- BaTaWO₆ in F-43m, No. 216: DFT-r2SCAN density 8.03 g/cm^3, ΔE vs. competing phases 83 meV atom⁻¹, cohesive energy 6.76 eV atom⁻¹, DOS(EF) 0.18 per eV per atom
- CaF₂·5H₂O in C2, No. 5: r2SCAN+D3 density 1.74 g/cm^3, ΔE vs. competing phases 26 meV atom⁻¹
- Y₂Co₉Ni₆Cu₂ in R-3m, No. 166, double counting: fixed, kelvin: 600: PBEsol+DMFT at 600 K with a fixed double counting, paramagnetic DMFT gap in the paramagnetic phase 0.0 eV, ratio of the DMFT effective mass to the band mass 2.1, DMFT electronic specific heat coefficient per formula unit 311.8 mJ/(mol K²), largest screened local moment along one axis from paramagnetic DMFT 0.8 μ_B, largest equal-time local moment ⟨m_z²⟩^(1/2) from dynamical mean-field theory (DMFT) 1.60 μ_B
- NaBaGdTe₃ in Cmcm, No. 63: DFT-PBE density 5.54 g/cm^3, ΔE vs. competing phases 109 meV atom⁻¹, cohesive energy 3.71 eV atom⁻¹
- zinc-blende BeTe: r2SCAN+rVV10 density 5.06 g/cm^3, cohesive energy 3.66 eV atom⁻¹; vs expt.: density = 5.09 g/cm³ (zincblende, calculated (X-ray) density), cohesive energy = 661 kJ/mol (heats of formation)
- NaIn₄Br₅ in Cmcm, No. 63: DFT-HSE06 calculated E_gap 1.4 eV
- CdMnCr₄S₈ in F-43m, No. 216: DFT-r2SCAN net magnetization 0.5 μB/atom
- CsRhAgAs in P4/nmm: DFT-r2SCAN volume 27 Å³/atom
- CrRuP in P-62m: DFT-PBE ΔEf -0.5 eV atom⁻¹
- Tm₅Re₂O₁₂ in C2/m, No. 12: DFT-r2SCAN (remark: 4f moments left out; the magnetic order is undecided) largest site-resolved magnetic moment 0.23 μ_B, net magnetization 0.05 T, energy change from FM to the most stable non-FM ordering -7 meV per magnetic atom
- CaBeF₄ in I4₁/amd, No. 141: DFT-PBE calculated Eg^dir 7.90 eV
- RbSbO2 in C2/c: DFT-r2SCAN volume 21 Å³/atom
- LuI₃ in R-3, No. 148: an optimally tuned hybrid (PBE-based) optimally tuned αSR 45.1 %, spread of the WF selected for tuning 2.42 Å²
- perovskite YTiO₃: DFT-r2SCAN largest site-resolved magnetic moment 0.65 μ_B, net magnetization 0.20 T, energy change from FM to the most stable non-FM ordering 5 meV per magnetic atom; vs expt.: ordered moment = 0.753 μB (for Ti, 2 K, neutron powder diffraction), net moment = 0.168 μB/atom (in a field of 7 T along the easy axis, at 5 K, by SQUID magnetometry, on a single crystal)
- FeN in F-43m: DFT-r2SCAN K0 168 GPa; vs expt.: FeN (P63/mmc): bulk modulus = 198 GPa (synchrotron powder XRD in a diamond anvil cell)
- KF in Fm-3m, No. 225: DFT-r2SCAN ΔEf -2.9 eV atom⁻¹; vs expt.: formation enthalpy = -134.5 kcal/mol (from solid metal and gaseous halogen)
- Li₇Ni₄Si₄ in P-43m, No. 215, spin polarisation off: DFT-r2SCAN density 3.72 g/cm^3, cohesive energy 3.52 eV atom⁻¹, DOS(EF) 0.42 per eV per atom
- YRuCdH₆ in R3m, No. 160: DFT-r2SCAN density 5.92 g/cm^3, cohesive energy 3.16 eV atom⁻¹, DOS(EF) 0.18 per eV per atom
- K₄(CO₃)(O₂) in P2₁, No. 4: DFT-PBEsol volume 17 Å³/atom
- MgPtSi in Pnma, No. 62: r2SCAN, from the Fermi surface mean plasma energy ħω_p 4.77 eV
- RbRh2P2 in I4/mmm: DFT-r2SCAN net magnetization 0.0 μB/atom
- PrOs₄Si₂ in Cmmm, No. 65: DFT-PBE K0 212 GPa
- Li₃U₄O₁₂ in Im-3, No. 204: DFT-r2SCAN ΔEf -3.2 eV atom⁻¹
- Eu₂IBrF₂ in P4mm, No. 99: BEEF-vdW volume 27 Å³/atom